{"compound": "TiWO5", "space_group": "Pmm2", "system": "-0.8% uniaxial strain along [010]", "method": "PBE", "atomic volume [Å3/atom]": 13.4}
{"compound": "LuNi4P2", "space_group": "P42/mnm", "method": "MACE-MPA-0 (machine-learned potential)", "atomic volume [Å3/atom]": 12.7}
{"compound": "ordered Sn0.5Ge0.25Si0.25O2", "space_group": "Imm2", "system": "-2.4% biaxial strain in the (001) plane", "method": "SevenNet-l3i5+D3(BJ) (machine-learned potential)", "atomic volume [Å3/atom]": 10.2}
{"compound": "Mg2GeO2Se2", "space_group": "Cm", "method": "MACE-MPA-0 (machine-learned potential)", "atomic volume [Å3/atom]": 21.1}
{"compound": "LiBeP", "space_group": "P4/nmm", "lab value": "volume = 13.15 Å³/atom (diffraction)", "method": "PET-OMat-S (machine-learned potential)", "atomic volume [Å3/atom]": 13.0}
{"compound": "sphalerite-type cadmium selenide", "system": "at 4 GPa", "lab value": "CdSe (P63mc) at ambient pressure: volume = 28.05 Å³/atom (diffraction)", "method": "PBEsol+D3(BJ)", "atomic volume [Å3/atom]": 25.6}
{"compound": "Hf2ZrMoN4", "space_group": "P4mm", "system": "at 6 GPa", "method": "r2SCAN", "atomic volume [Å3/atom]": 11.2}
{"compound": "ordered AlP0.5Sb0.5", "space_group": "P4/mmm", "system": "at 3 GPa", "method": "PBEsol", "atomic volume [Å3/atom]": 19.1}
{"compound": "Zr (zirconium)", "space_group": "Fm-3m", "lab value": "Zr (Im-3m): volume = 23.72 Å³/atom (diffraction)", "method": "r2SCAN", "atomic volume [Å3/atom]": 23.4}
{"compound": "ordered SnS0.5Se0.5", "space_group": "R-3m", "method": "PET-MAD-S 1.6 (machine-learned potential)", "atomic volume [Å3/atom]": 26.0}
{"compound": "InGa5P5As", "space_group": "P3m1", "system": "-1% uniaxial strain along [0001]", "method": "PBE", "atomic volume [Å3/atom]": 22.1}
{"compound": "NbMoAl4", "space_group": "F222", "method": "MACE-MPA-0 (machine-learned potential)", "atomic volume [Å3/atom]": 16.0}
{"compound": "ordered W0.25Mo0.75Se2", "space_group": "Pmm2", "method": "rev-vdW-DF2", "atomic volume [Å3/atom]": 20.6}
{"compound": "HfSiO4 (hafnium orthosilicate)", "space_group": "F-43m", "lab value": "HfSiO4 (I41/amd): volume = 10.73 Å³/atom (diffraction)", "method": "PBE", "atomic volume [Å3/atom]": 23.3}
{"compound": "hollandite-type KRu4O8", "system": "+1% uniaxial strain along [001]", "lab value": "unstrained KRu4O8 (I4/m): volume = 11.75 Å³/atom (diffraction)", "method": "PBE", "atomic volume [Å3/atom]": 12.1}
{"compound": "LaPb2TaO6", "space_group": "R3", "system": "R3 order with 64% unlike pairs", "method": "PBEsol", "atomic volume [Å3/atom]": 15.6}
{"compound": "CdHgZnS3", "space_group": "Imm2", "method": "Stillinger-Weber (force field)", "atomic volume [Å3/atom]": 23.1}
{"compound": "FeB-type hafnium monosilicide", "lab value": "volume = 16.97 Å³/atom (diffraction)", "method": "PBEsol", "atomic volume [Å3/atom]": 16.7}
{"compound": "MgAl", "space_group": "R-3m", "method": "PBEsol", "atomic volume [Å3/atom]": 19.1}
{"compound": "RuPt", "space_group": "P4/mmm", "system": "-1.6% biaxial strain in the (001) plane", "method": "PBEsol", "atomic volume [Å3/atom]": 13.9}
{"compound": "In3Ga3AlSb7", "space_group": "R3m", "system": "-3% uniaxial strain along [0001]", "method": "PBE", "atomic volume [Å3/atom]": 32.3}
{"compound": "ordered Ge0.125Si0.875", "space_group": "R3m", "method": "r2SCAN", "atomic volume [Å3/atom]": 20.4}
{"compound": "calcite-type strontium carbonate", "space_group": "R-3c", "system": "-1.5% uniaxial strain along [1-100]", "lab value": "unstrained SrCO3 (Pnma): volume = 12.95 Å³/atom (diffraction)", "method": "SevenNet-l3i5+D3(BJ) (machine-learned potential)", "atomic volume [Å3/atom]": 14.5}
{"compound": "Sr2ZrTiO6", "space_group": "P4mm", "method": "PBEsol", "atomic volume [Å3/atom]": 13.1}